First-principles data

r2SCAN gives orthorhombic TbCrB4 (Pbam, No. 55) a ΔH_f of -0.70 eV per atom.
r2SCAN predicts that rhombohedral Y2Ni7 (R-3m, No. 166) has a calculated bandgap energy of 0.00 eV. Experimentally, Y2Ni7 (R-3m) has a band gap of 0 eV (a metal, no gap).
AFQMC on cohesion (with the RPA's size correction) gives tetragonal MgGaAlTe4 (I-4, No. 82) a cohesive energy from auxiliary-field quantum Monte Carlo of 3.17 eV per atom and a proportion of the cohesion energy arising from correlation effects of 42.1 %.
r2SCAN predicts that Sr2ScTaO6 (P21/c) has a cell volume per atom of 13.1 Å³/atom.
r2SCAN+U gives orthorhombic Li3FeO3 (Pnma, No. 62) a ΔH_f of -1.96 eV per atom.
r2SCANh predicts that Mo2O3 (R-3c) has an energy gap at the r²SCANh level of 2.64 eV and a ΔE_g (smallest vertical gap minus band gap, r²SCANh) of 0.07 eV.
r2SCAN predicts that a (010)-oriented surface of orthorhombic Pt3Si has a workfunction of 5.15 eV.
r2SCAN predicts that monoclinic Ba2AuIn3 (Cm, No. 8) has a modulus of rigidity (G) of 17 GPa and a Young's modulus of 44 GPa.
r2SCAN predicts that a (110)-oriented surface of tetragonal IrAg8 (I4/mmm, No. 139) has a surface energy of 1.00 J m-2.
r2SCAN gives Y2Mo3Si4 (P21/c) a K_0 of 164 GPa.
r2SCAN predicts that tetragonal Fe5Co4 (I4/mmm, No. 139) has a cell volume per atom of 11.5 Å³/atom.
r2SCAN predicts that tetragonal Zr3Tc2Zn (P4/mmm, No. 123) has a cell volume per atom of 18.0 Å³/atom.
HSE06 predicts that antifluorite lithium telluride has a calculated bandgap energy of 3.20 eV.
r2SCAN+rVV10 gives a (001)-oriented surface of monoclinic Rb2In2As2O (C2/m, No. 12) a surface energy of 0.28 J m-2.
r2SCAN gives tetragonal ordered Hf0.5Ti0.5N (P4/mmm, No. 123) a K_0 of 283 GPa.
r2SCAN gives Tb3Pt2Cd3 (P-62m) a modulus of rigidity (G) of 28.9 GPa and a Young's modulus of 78 GPa.
r2SCAN+rVV10 gives AgCd2GaTe4 (I-42m) a net magnetic moment μ of 0.00 Bohr magnetons per atom.
AFQMC on cohesion (with the RPA's size correction) gives cubic NaCaP (F-43m, No. 216) a cohesive energy from auxiliary-field quantum Monte Carlo of 3.09 eV per atom and a proportion of the cohesion energy arising from correlation effects of 39 %.
derived from the RPA on formation and cohesion (on r2SCAN's orbitals) predicts that tetragonal palladium oxide (P4_2/mmc, No. 131) has a RPA formation energy per O atom of -1.13 eV.
r2SCAN gives a (210)-oriented surface of orthorhombic calcium magnesium silicide (CaMgSi) (Pnma, No. 62) a surface energy of 0.94 J m-2.
r2SCAN predicts that tetragonal magnesium manganite (MgMn2O4) (I4_1/amd, No. 141) has a K_0 of 144 GPa. Experiment gives MgMn2O4 (tetragonal spinel, I41/amd) a bulk modulus of 156 GPa (high-pressure synchrotron powder XRD).
the RPA on the volume (on r2SCAN's orbitals) gives monoclinic BeAl2SiN4 (Pc, No. 7) a RPA equilibrium volume of 9.43 Å³/atom.
r2SCAN predicts that a (105)-oriented surface of tetragonal Ti5TaCo4 (P4/mmm, No. 123) has a surface energy of 2.27 J m-2.
r2SCAN predicts that cubic tantalum carbide has a calculated density of 14.43 g cm⁻³, an energy above the lowest-energy combination of other phases of -30 meV/atom, a cohesive energy of the solid of 8.47 eV per atom and a density of states at the Fermi energy of 0.30 per eV per atom. In experiments on TaC (Fm-3m), the density is 14.5 g/cm³ (NaCl type, X-ray density) and the cohesive energy is 391 kcal/mol.